* AlB$_5$N$_6$ [Cm], C at the N position ($\mathrm{C_{N}}$) (site 2 of 6), substitution level 1/18: r²SCAN+rVV10 largest local magnetic moment (spin contribution) 0.271 μB
* BeCdSn$_2$P$_4$ [I-4], In at the Sn position ($\mathrm{In_{Sn}}$) (site 1 of 2), substitution level 1/8: PET-OMat-S (machine-learned potential) substitution energy 0.21 eV
* ScGaO$_3$ [R3c], neutral Li interstitial ($\mathrm{Li_{i}}$), 40-atom cell, μ$_i$ = μ$_i$(pure element): PBE (remark: doubtful: it includes the strain energy of another functional's geometry) ΔE$_f$ 1.42 eV
* InSb$_3$Te$_6$, neutral vacant Te site ($\mathrm{Va_{Te}}$) (site 1 of 6) in a sheet, 20 atoms per supercell: HSEsol (remark: doubtful) ionisation energy 4.66 eV
* HgSnNP [P3m1]: PBE (remark: doubtful) second-order elastic constant C$_{44}$ 16.97 GPa, Poisson's ratio from the Hill-averaged bulk and shear moduli 0.319, polycrystalline longitudinal elastic wave velocity v$_l$ 3.791 km s⁻¹, v$_t$ (polycrystal) 1.956 km s⁻¹, Debye temperature from elastic wave velocities 233.1 K
* C [Fmmm]: r²SCAN+rVV10 lattice parameter a 2.455 Å, length of lattice vector b 4.252 Å, lattice parameter c 6.748 Å, crystallographic density D$_x$ 2.265 g/cm3, average nearest-neighbor distance ⟨d$_{NN}$⟩ 1.417 Å, mean layer spacing 3.374 Å [experiment: a = 2.456, b = 4.254, c = 6.696 Å (diffraction, on the paper's own axes); C (phase not stated): density = 3.51 g/cm³]
* NaCl-type calcium telluride, neutral vacant Ca site ($\mathrm{Va_{Ca}}$), 32-atom cell, Te-rich growth conditions: r²SCAN+D3(BJ)-ATM ΔE$_f$ 2.27 eV
* diamond-cubic Ge [Fd-3m]: LDA V/N 22.8 Å3/atom [experiment: volume = 22.63 Å³/atom (diffraction)]
* WRuO$_4$ [P-42$_1$m]: PBE (remark: doubtful: the gap is so narrow that the bands may be crossed or inverted) theoretical minimum direct band gap 0.127 eV
* sodium niobate (NaNbO$_3$) [R3c], (11-20) facet, 5.4 Å slab: LDA ionisation energy 5.96 eV
* (001) PdPtTe$_2$ surface [C2/m], 13.6 Å slab: PBEsol average DOS within approximately ±0.2 eV of the Fermi level 0.635 states/eV per atom
* beta-bismuth monoiodide [C2/m], Te at the I position ($\mathrm{Te_{I}}$) (site 1 of 2), doped with 8.33% tellurium: r²SCAN+D3(BJ) lattice parameter a 14.58 Å, length of lattice vector b 4.374 Å, lattice parameter c 10.71 Å, average nearest-neighbor distance at the 2-coordinate dopant site 2.935 Å, ΔV$_{atom}$/V$_{atom}$ -0.693 %
* (100) GeSi$_5$ surface [Imm2], 7.8-Å-thick slab passivated with hydrogen: PBE theoretical minimum direct band gap 1.257 eV
* B1 scandium monosulfide, Br at the S position ($\mathrm{Br_{S}}$), substitution level 1/16: vdW-DF-cx average DOS within approximately ±0.4 eV of the Fermi level 0.559 states/eV per atom
* (11-20) GeSiCSn surface [R3m], 3.8 Å slab: PBEsol (remark: doubtful: it includes the strain energy of another functional's geometry) γ$_{surf}$ 0.96 J/m2
* zirconium nitride (ZrN) [P6$_3$/mmc], (10-10) facet, 8.2 Å slab: PBEsol work function 3.41 eV [experiment: ZrN (Fm-3m): work function = 3.9 eV]
* alpha-TiNBr [Pmmn], sheet, 2 layers: r²SCAN+rVV10 theoretical band-gap energy 0.87 eV
* AgInAsCl [I2$_1$2$_1$2$_1$]: PBEsol lattice parameter a 6.171 Å, length of lattice vector b 6.563 Å, lattice parameter c 10.73 Å
* WMoSi$_4$ [Cmmm]: BLYP (remark: doubtful) average DOS within approximately ±0.2 eV of the Fermi level 0.081 states/eV per atom
* magnesium metasilicate (MgSiO$_3$) [R3c]: rigid-ion Morse (force field) bulk elastic modulus 208 GPa [experiment: MgSiO3 (perovskite, Pnma): bulk modulus = 258 GPa (powder, static compression XRD)]
* (110) WCoCuAl surface [P4mm], 5.9 Å slab: PBEsol work function 4.67 eV
* CsTiI$_2$Cl [P4/mmm]: RPBE average DOS within approximately ±0.4 eV of the Fermi level 0.535 states/eV per atom, spin polarization near the Fermi level 99.57 %, largest local magnetic moment (spin contribution) 1.631 μB
* (10-10) CdMgO$_2$ surface [R-3m], 4.5 Å slab: HSE03 ionisation energy 4.79 eV
* LiSr2CoN2 [P42/mnm], neutral N vacancy, 24-atom cell, from the pure elements: LDA (remark: doubtful: it includes the strain energy of another functional's geometry) ΔE$_f$ 3.98 eV